Task: estimate the vdW-DF3-opt2 result for Ag1 Ir1 Ti4 (#123).
Answer: mean atomic volume 16 Å³ per atom

Task: estimate the vdW-DF2 result for BaSiF6 (R-3m).
Answer: mean atomic volume 14 Å³ per atom
Experimentally, BaSiF6 (R-3m) has a volume of 13.08 Å³/atom (diffraction).

Q: What does r²SCAN give for stannite Ag2ZnSnTe4?
A: The mean atomic volume is 32 Å³ per atom.

Q: What does r²SCAN give for Ag2 Ca1 Sn1 Te4 (#121)?
A: The mean atomic volume is 36 Å³ per atom.

Task: estimate the LDA result for rhombohedral LaAlO3 (R-3c).
Answer: mean atomic volume 11 Å³ per atom
Experiment gives it a volume of 11.05 Å³/atom (diffraction).

Q: What does MACE-MPA-0 (machine-learned potential) give for Ba2 Bi1 La1 O6 (#12)?
A: The mean atomic volume is 18 Å³ per atom.

Task: estimate the PET-MAD-S 1.6 (machine-learned potential) result for As1 Cd2 Cs1 K1 P1 (#12).
Answer: mean atomic volume 31 Å³ per atom

Q: What does PBEsol give for anatase-type TaNO?
A: The mean atomic volume is 13 Å³ per atom.
Experimentally, TaNO (P21/c) has a volume of 10.76 Å³/atom (diffraction).

Task: estimate the r²SCAN result for As4 Ca3 Ga2 (#15).
Answer: mean atomic volume 24 Å³ per atom

Q: What does PET-OMat-S (machine-learned potential) give for Cd3 Hg2 Se5 (#119)?
A: The mean atomic volume is 30 Å³ per atom.

Q: What does PBEsol give for Ge1 N8 Si3 Zn4 (#1) (at 1.5 GPa)?
A: The mean atomic volume is 10 Å³ per atom.

Q: What does r²SCAN give for B2 In1 N2 P1 (#119)?
A: The mean atomic volume is 11 Å³ per atom.

Task: estimate the LDA result for Au1 Hf1 Zr2 (#123).
Answer: mean atomic volume 20 Å³ per atom

Q: What does r2SCAN+SOC give for Au1 Cu2 Hf3 (#123)?
A: The mean atomic volume is 17 Å³ per atom.

Q: What does HSE06 give for Ge1 Mo1 Pt1 (#11)?
A: The mean atomic volume is 15 Å³ per atom.

Q: What does HISS give for Fe1 In1 Pt2 (#123) (remark: not the ground state)?
A: The mean atomic volume is 16 Å³ per atom.

Q: What does PBEsol give for LaZnAl (C2/m)?
A: The mean atomic volume is 22 Å³ per atom.

Task: estimate the r²SCAN result for Mo1 S6 Ti1 V2 (#146).
Answer: mean atomic volume 16 Å³ per atom

Q: What does HSE06 give for Al3 Bi3 Cs2 H3 K1 (#146)?
A: The mean atomic volume is 29 Å³ per atom.

Q: What does SCAN+rVV10 give for Mg5 Zr1 (#10)?
A: The mean atomic volume is 22 Å³ per atom.

Task: estimate the r2SCAN+SOC result for Mo3 Ta2 (#166).
Answer: mean atomic volume 16 Å³ per atom

Task: estimate the PET-OMat-S (machine-learned potential) result for Na2RhO2F (P-3m1).
Answer: mean atomic volume 12 Å³ per atom

Task: estimate the HSE06 result for Ca1 Ge2 Ir2 (#139).
Answer: mean atomic volume 18 Å³ per atom

Q: What does r²SCAN give for Ca4La2AlInO2 (I4/mmm)?
A: The mean atomic volume is 24 Å³ per atom.

Task: estimate the PET-OMAD-S (machine-learned potential) result for BaCa2La (P4/mmm).
Answer: mean atomic volume 43 Å³ per atom

Q: What does PBEsol give for Mg2 Se5 Zn3 (#160)?
A: The mean atomic volume is 24 Å³ per atom.

Task: estimate the LDA result for Al3 Ir2 Pt1 Ti3 (#189).
Answer: mean atomic volume 15 Å³ per atom

Task: estimate the r²SCAN result for Au1 S1 Sr1 Te2 Y1 (#63).
Answer: mean atomic volume 28 Å³ per atom

Q: What does PBEsol give for Al1 Li1 O2 (#156)?
A: The mean atomic volume is 9 Å³ per atom.
As measured, Al1 Li1 O2 (P41212) has a volume of 10.43 Å³/atom (345 K, diffraction).

Q: What does r²SCAN give for Y2ScMg (P4mm)?
A: The mean atomic volume is 29 Å³ per atom.

Task: estimate the HSE12s result for Ag2 Au4 Y1 (#139).
Answer: mean atomic volume 20 Å³ per atom

Task: estimate the r²SCAN result for Au1 In1 Sb2 (#25).
Answer: mean atomic volume 25 Å³ per atom